DFT results

Task: estimate the r2SCAN meta-GGA result for a (01-18)-oriented surface of In₃Pt₂ (P-3m1, No. 164).
Answer: work function φ 4.49 eV

Q: What does the study of adsorption in HSE06+D4 (starting from r2SCAN's structures) give for a (01-12)-oriented surface of Zr₃N₂ (R-3c, No. 167)?
A: The energy change on hydrogen adsorption using the HSE06 hybrid functional with Grimme's D4 dispersion is -1.32 eV, the energy change on nitrogen adsorption using the HSE06 hybrid functional with Grimme's D4 dispersion is -2.49 eV and the HSE06+D4 adsorption energy difference (H minus N) is 1.17 eV.

Q: What does r2SCAN meta-GGA give for TiGe₂Si₉N₁₆ (Pm, No. 6)?
A: The theoretical direct band gap is 2.58 eV and the theoretical band gap including spin-orbit coupling is 2.43 eV.

Task: estimate the HSE06 hybrid DFT result for Rb2SrSb4O12 (R-3).
Answer: theoretical direct band gap 4.87 eV

Q: What does r2SCAN meta-GGA give for GaMo₂Si₃ (P4mm, No. 99)?
A: The theoretical band gap is 0.00 eV.

Q: What does HSE06 hybrid DFT give for YCsSeS (P2₁/m, No. 11)?
A: The theoretical band gap is 2.81 eV.

Q: What does r2SCAN meta-GGA give for W₆Ta₃CsSi₁₈N₃₆ (P-6m2, No. 187)?
A: The net spin moment is 0.00 Bohr magnetons per atom.

Task: estimate the r2SCAN+D4 result for ScLuC (R3m, No. 160).
Answer: elastic shear modulus 46 GPa and elastic modulus 117 GPa

Q: What does r2SCAN meta-GGA give for Ni₅B₃ (I4/mcm, No. 140)?
A: The theoretical density is 8.02 g/cm³, the decomposition energy ΔEd (compound minus competing phases) is 38 meV atom⁻¹, the atomisation energy per atom is 5.48 eV per atom and the DOS at EF is 0.45 per eV per atom.

Q: What does RPBE give for a (110)-oriented surface of ordered NiGa₀.₂₅Al₀.₇₅ (Im-3m, No. 229) (remark: on the NiAl side of (110), next to Al and Ni)?
A: The DFT-RPBE energy of side-by-side H₂ dissociation products is -0.22 eV.

Q: What does r2SCAN meta-GGA give for Pd₃Y₂Ba (P4/mmm, No. 123)?
A: The E_form is -0.77 eV per atom.

Task: estimate the r2SCAN meta-GGA result for GaRbCs₂O₃ (C2/m, No. 12).
Answer: V/N 22.4 Å³ per atom

Task: estimate the HSE06 hybrid DFT result for ZrHf₂O₆ (P2₁/c, No. 14) (remark: without LO-TO splitting).
Answer: highest optical phonon frequency at Γ 809 cm-1

Task: estimate the r2SCAN meta-GGA result for Ru₂Ag₂O₇ (Fd-3m, No. 227).
Answer: frequency of the highest optical mode at q = 0 neglecting LO–TO splitting 749 cm-1

Task: estimate the r2SCAN meta-GGA result for Au₉MgK₂ (P2/m, No. 10).
Answer: elastic shear modulus 28 GPa and elastic modulus 74 GPa

Task: estimate the r2SCAN meta-GGA result for CoFeH (P2/m, No. 10).
Answer: bulk modulus 66 GPa

Task: estimate the r2SCAN meta-GGA result for a (110)-oriented surface of Al₂FeTc (Fm-3m, No. 225).
Answer: surface energy σ 1.98 J m⁻²

Task: estimate the r2SCAN+rVV10 result for Sb6As8Te21 (P31c) (no spin).
Answer: V/N 31.7 Å³ per atom

As measured, HfGeO4 (I41/a) has a volume of 10.34 Å³/atom (diffraction).
Q: What does r2SCAN meta-GGA give for scheelite-type hafnium germanate?
A: The V/N is 10.3 Å³ per atom.

Task: estimate the r2SCAN meta-GGA result for a (001)-oriented surface of Pa₂N₃Te (P4/nmm, No. 129).
Answer: surface energy σ 0.03 J m⁻²

Q: What does r2SCAN meta-GGA give for Al₁₇Ir₁₉Si₂₅ (Imm2, No. 44)?
A: The net spin moment is 0.00 Bohr magnetons per atom.

Q: What does r2SCAN meta-GGA give for Ga₁₄Zn₆Cu₃₁ (R3m, No. 160)?
A: The theoretical density is 8.50 g/cm³, the decomposition energy ΔEd (compound minus competing phases) is 26 meV atom⁻¹, the atomisation energy per atom is 3.41 eV per atom and the DOS at EF is 0.15 per eV per atom.

As measured, V2AlO4 (Fd-3m) has a volume of 9.82 Å³/atom (diffraction).
Task: estimate the r2SCAN meta-GGA result for V₂AlO₄ (Cmmm, No. 65).
Answer: V/N 10.1 Å³ per atom

Q: What does a fit to the RPA's screening (on r2SCAN's bands) give for ordered Mg₀.₂Hg₀.₈S (I-4, No. 82)?
A: The inverse screening radius is 1.20 Å⁻¹.